DFT results

KCd4As3 in R-3m by r2SCAN+rVV10 -> G 22.2 GPa, elastic modulus (E) 56.6 GPa, Poisson's coefficient ν 0.27, calculated density 5.73 g/cm³, bulk modulus B 39.5 GPa, universal anisotropic index 0.39
LaRh2As2 in C2/m, #12 by r2SCAN -> G 41.0 GPa, elastic modulus (E) 108 GPa, Poisson's coefficient ν 0.32, calculated density 8.47 g/cm³, bulk modulus B 90.7 GPa, universal anisotropic index 2.1
ordered YAlGe0.5Si0.5 in Amm2, #38 by r2SCAN -> G 65.2 GPa, elastic modulus (E) 158 GPa, Poisson's coefficient ν 0.21, calculated density 4.62 g/cm³, bulk modulus B 90.6 GPa, universal anisotropic index 0.25
AgCrTiS4 in P2, #3 by r2SCAN -> G 22.1 GPa, elastic modulus (E) 58.9 GPa, Poisson's coefficient ν 0.33, calculated density 4.16 g/cm³, bulk modulus B 54.5 GPa, universal anisotropic index 4.2
Ba3Pd4Sn4 in Immm, #71 by r2SCAN -> G 18.3 GPa, elastic modulus (E) 49.8 GPa, Poisson's coefficient ν 0.36, calculated density 7.18 g/cm³, bulk modulus B 58.0 GPa, universal anisotropic index 0.95
TiV7 in R-3m, #166 by r2SCAN -> G 37.8 GPa, elastic modulus (E) 103 GPa, Poisson's coefficient ν 0.36, calculated density 5.96 g/cm³, bulk modulus B 123 GPa, universal anisotropic index 0.42
Hf4PdCu in P4/mmm by r2SCAN -> G 51.1 GPa, elastic modulus (E) 136 GPa, Poisson's coefficient ν 0.33, calculated density 12.9 g/cm³, bulk modulus B 135 GPa, universal anisotropic index 2.0
Sr2Sn2N in P2_1/m, #11 by r2SCAN+rVV10 -> G 22.5 GPa, elastic modulus (E) 57.8 GPa, Poisson's coefficient ν 0.29, calculated density 5.20 g/cm³, bulk modulus B 43.8 GPa, universal anisotropic index 1.1
Ag4HgGe2S7 in Cc, #9 by r2SCAN -> G 14.4 GPa, elastic modulus (E) 39.4 GPa, Poisson's coefficient ν 0.37, calculated density 5.24 g/cm³, bulk modulus B 50.2 GPa, universal anisotropic index 0.23; vs lab value: density = 5.321 g/cm³ (monoclinic, X-ray density)
CaNiCu in Cm, #8 by r2SCAN -> G 32.7 GPa, elastic modulus (E) 86.0 GPa, Poisson's coefficient ν 0.32, calculated density 5.29 g/cm³, bulk modulus B 76.1 GPa, universal anisotropic index 1.1
Mn4SnO8 in C2/m, #12 by r2SCAN+U -> G 52.2 GPa, elastic modulus (E) 127 GPa, Poisson's coefficient ν 0.22, calculated density 4.87 g/cm³, bulk modulus B 56.2 GPa, universal anisotropic index 2.5
SiC in P6_3mc, #186 by r2SCAN -> G 203 GPa, elastic modulus (E) 469 GPa, Poisson's coefficient ν 0.16, calculated density 3.22 g/cm³, bulk modulus B 228 GPa, universal anisotropic index 0.12; vs lab value: SiC (4-layer polytype, P63mc): density = 3.19 g/cm³ (ceramic, sintered, mixed 4H/6H, powder with 0.22 wt% O); SiC (4H, P63mc): Poisson's ratio = 0.14; SiC (phase not stated): shear modulus = 181 GPa (ceramic, 99.99% purity), Young's modulus = 420 GPa (297 K, CVD), bulk modulus = 230.2 GPa (Birch-Murnaghan fit to 68.4 GPa with K0' = 4, diamond anvil cell compression)
YbNiH3 in Pm-3m, #221 by r2SCAN -> G 59.4 GPa, elastic modulus (E) 152 GPa, Poisson's coefficient ν 0.28, calculated density 9.20 g/cm³, bulk modulus B 115 GPa, universal anisotropic index 0.01
ordered W0.5Mo0.5 in C2/m, #12 by r2SCAN -> G 144 GPa, elastic modulus (E) 371 GPa, Poisson's coefficient ν 0.29, calculated density 14.7 g/cm³, bulk modulus B 296 GPa, universal anisotropic index 0.10
Ca3LaAs3 in P2_13, #198 by r2SCAN+rVV10 -> G 32.6 GPa, elastic modulus (E) 81.3 GPa, Poisson's coefficient ν 0.24, calculated density 4.40 g/cm³, bulk modulus B 53.1 GPa, universal anisotropic index 0.27
TiPo in P63/mmc by r2SCAN -> G 28.2 GPa, elastic modulus (E) 71.6 GPa, Poisson's coefficient ν 0.27, calculated density 8.14 g/cm³, bulk modulus B 48.9 GPa, universal anisotropic index 2.1
Pb2O3 in R-3 by r2SCAN -> G 19.4 GPa, elastic modulus (E) 49.1 GPa, Poisson's coefficient ν 0.26, calculated density 8.61 g/cm³, bulk modulus B 16.1 GPa, universal anisotropic index 5.7; vs lab value: Pb2O3 (P21/c): density = 10.05 g/cm³ (298 K)
η-W3Fe3C by r2SCAN -> G 132 GPa, elastic modulus (E) 339 GPa, Poisson's coefficient ν 0.28, calculated density 13.9 g/cm³, bulk modulus B 254 GPa, universal anisotropic index 0.08
La3SbSe2 in Immm, #71 by r2SCAN+rVV10 -> G 36.2 GPa, elastic modulus (E) 92.2 GPa, Poisson's coefficient ν 0.27, calculated density 6.35 g/cm³, bulk modulus B 68.0 GPa, universal anisotropic index 2.2
ZnGa2Te3S in P1, #1 by r2SCAN+rVV10 -> G 24.3 GPa, elastic modulus (E) 60.6 GPa, Poisson's coefficient ν 0.25, calculated density 5.31 g/cm³, bulk modulus B 39.5 GPa, universal anisotropic index 1.0
Nb2W3Mo4 in P-3m1, #164 by r2SCAN -> G 121 GPa, elastic modulus (E) 315 GPa, Poisson's coefficient ν 0.30, calculated density 12.8 g/cm³, bulk modulus B 267 GPa, universal anisotropic index 0.28
La4As3F in Cmmm by r2SCAN+rVV10 -> G 36.3 GPa, elastic modulus (E) 91.9 GPa, Poisson's coefficient ν 0.26, calculated density 6.14 g/cm³, bulk modulus B 64.7 GPa, universal anisotropic index 0.69
Sr2Pd4Ge3As in P-4m2, #115 by r2SCAN -> G 29.6 GPa, elastic modulus (E) 80.3 GPa, Poisson's coefficient ν 0.36, calculated density 7.45 g/cm³, bulk modulus B 93.1 GPa, universal anisotropic index 0.64
BiSiF7 in P2_1, #4 by r2SCAN -> G 31.4 GPa, elastic modulus (E) 77.5 GPa, Poisson's coefficient ν 0.23, calculated density 5.18 g/cm³, bulk modulus B 45.1 GPa, universal anisotropic index 2.1
Pd5Pt3 in R-3m, #166 by r2SCAN -> G 62.4 GPa, elastic modulus (E) 171 GPa, Poisson's coefficient ν 0.37, calculated density 15.4 g/cm³, bulk modulus B 214 GPa, universal anisotropic index 0.80
Sb2Te3 in C2/m, #12 by r2SCAN+rVV10 -> G 10.4 GPa, elastic modulus (E) 26.9 GPa, Poisson's coefficient ν 0.29, calculated density 6.25 g/cm³, bulk modulus B 19.0 GPa, universal anisotropic index 12; vs lab value: Sb2Te3 (R-3m): shear modulus = 18 GPa (polycrystal, 300 K, resonant ultrasound), Young's modulus = 45 GPa (polycrystal, 300 K, resonant ultrasound), bulk modulus = 40 GPa (equation of state with B' = 4.0); Sb2Te3 (tellurantimony, R-3m): density = 6.511 g/cm³ (calculated from cell, X-ray)
AgCuZrSe3 in P21/m by r2SCAN -> G 11.7 GPa, elastic modulus (E) 32.2 GPa, Poisson's coefficient ν 0.37, calculated density 6.32 g/cm³, bulk modulus B 31.5 GPa, universal anisotropic index 12
Ta4W3 in Cm, #8 by r2SCAN -> G 85.6 GPa, elastic modulus (E) 230 GPa, Poisson's coefficient ν 0.34, calculated density 17.8 g/cm³, bulk modulus B 246 GPa, universal anisotropic index 0.07
Y3NiGa5 in P-62m by r2SCAN -> G 64.9 GPa, elastic modulus (E) 157 GPa, Poisson's coefficient ν 0.21, calculated density 6.51 g/cm³, bulk modulus B 90.5 GPa, universal anisotropic index 0.33
CoNiCuGe2 in Pmma, #51 by r2SCAN -> G 81.3 GPa, elastic modulus (E) 208 GPa, Poisson's coefficient ν 0.28, calculated density 8.52 g/cm³, bulk modulus B 155 GPa, universal anisotropic index 0.19
Ca3In2Al in Cmmm by r2SCAN -> G 23.8 GPa, elastic modulus (E) 59.2 GPa, Poisson's coefficient ν 0.24, calculated density 3.81 g/cm³, bulk modulus B 38.6 GPa, universal anisotropic index 3.5
Zr3TaGa2 in Fmm2, #42 by r2SCAN -> G 80.5 GPa, elastic modulus (E) 201 GPa, Poisson's coefficient ν 0.25, calculated density 8.53 g/cm³, bulk modulus B 131 GPa, universal anisotropic index 0.19